DFT results

Crystal  Space group  System  experiment  Functional  Remark  Result
WZ InP  -  -  InP (P63mc): a = 4.142, c = 6.801 Å (nanostructure, X-ray diffraction); InP (cubic -43m, F-43m): density 4787 kg/m³, or 4.787 g/cm³  DFT-PBEsol  -  unit cell dimension a 4.150 Å; unit cell dimension c 6.809 Å; ρ_calc 4.768 g/cc; average distance from each atom to its closest neighbor 2.543 Å; shortest bond length from P to its first coordination sphere 2.543 Å; maximum first-shell P–neighbour separation r_max 2.551 Å
MnFeAl2Sn2  P-4m2  under biaxial strain of -3.6% in the (001) plane  -  DFT-PBEsol  -  cell volume per atom 15.8 A^3/atom
Ba2SrTi3O9  P3m1  ε_[1-100] = -2%, uniaxial  -  rigid-ion Morse (force field)  doubtful  strain-induced change in total energy 3.954 meV/atom; uniaxial tensile stress (negative in compression) -5.098 GPa
ideal beta-cristobalite GeO2  -  -  GeO2 (rutile, P42/mnm): band gap 4.68 eV  HSEsol  -  computed minimum direct band gap 4.564 eV
TiSi2O6  C2  under biaxial strain of +1% in the (100) plane  -  DFT-PBEsol  -  direction-averaged hole mass mh (harmonic mean) 2.611 m_0
Ru4IrCu3Al6  Amm2  under biaxial strain of +1.5% in the (001) plane  -  DFT-PBEsol  -  cell volume per atom 13.3 A^3/atom
rock-salt CdTe  Fm-3m  -  -  DFT (LDA)  -  density of electronic states g(E) within roughly 0.4 eV on either side of the Fermi level 0.365 states/eV per atom; ΔE relative to the WZ phase 113.8 meV/atom
Hf3ZrO8  Amm2  ε_[100] = +1.6%, uniaxial  -  HSE06@PBE  -  computed minimum direct band gap 6.401 eV
PbSnAs2  R3m  -  -  DFT-PBE  without LO-TO splitting  highest phonon wavenumber at q = 0 (without LO–TO splitting) 266 1/cm
Ge2CO6  C222  -  -  PBEsol+D3  doubtful: it includes the strain energy of another functional's geometry  formation energy -1.18 eV atom⁻¹
Cs3HI2  P4/mmm  -  -  r2SCAN+D3(BJ)  -  direction-averaged hole mass mh (harmonic mean) 2.320 m_0
SnSi2Ge3  Cm  -  -  DFT-PBE  -  formation energy 0.07 eV atom⁻¹
ScVF6  P-31m  -  -  DFT-HSE06  -  net magnetic moment μ 0.25 Bohr magnetons per atom
L12 YPt3  Pm-3m  -  -  DFT-PBEsol  -  density of electronic states g(E) within roughly 0.2 eV on either side of the Fermi level 0.683 states/eV per atom; average electron speed at the Fermi level 4.140 10⁵ m/s
Ga3PAsSb  Imm2  -  -  PBEsol+SOC  doubtful: the gap is so narrow that the bands may be crossed or inverted  computed band-gap energy 0.13 eV
Pr2TiCoO6  Fm-3m  -  -  DFT-PBEsol  -  formation energy -2.81 eV atom⁻¹
B2NP  R3m  (0001)-plane biaxial strain: -2.4%, cell clamped out of plane  -  GFN1-xTB (tight binding)  -  lowest ω_opt(Γ) (< 0 if imaginary) 278.2 1/cm
Li2TaNbO6  R-3  P = 9 GPa  -  HSE06@PBE  -  computed minimum direct band gap 4.978 eV
InGa2AlS6  Cm  -  -  PBE0@PBE  -  computed minimum direct band gap 3.008 eV
Nb2VN3  P-6m2  at 16 GPa  -  DFT-r2SCAN  -  density of electronic states g(E) within roughly 0.2 eV on either side of the Fermi level 0.116 states/eV per atom
TiInN2  C2/m  -0.5% uniaxial strain along [010]  -  DFT-PBE  -  maximum first-shell In–neighbour separation r_max 2.400 Å; ⟨ε⊥⟩ 0.153 %
W2MoO9  P-3m1  -  -  BLYP  -  formation energy -2.23 eV atom⁻¹
TaNb3C2N2  I4/mmm  under biaxial strain of -1.5% in the (001) plane  -  SCAN  -  computed band-gap energy 0.00 eV
wurtzite AlSb  P63mc  -  AlSb (F-43m): Knoop hardness 4 GPa, longitudinal speed of sound 4.91 km/s, transverse speed of sound 2.84 km/s, Debye temperature 292 K; AlSb (zincblende, F-43m): Poisson's ratio 0.33  MACE-MPA-0 (machine-learned potential)  -  single-crystal elastic constant C44 22.46 GPa; polycrystalline Poisson's ratio ν (Hill average) 0.296; HV (empirical estimate) 3.664 GPa; vL (polycrystal) 4.510 km/s; transverse sound velocity vt of the polycrystalline aggregate 2.425 km/s; Debye temperature from elastic constants 259.6 K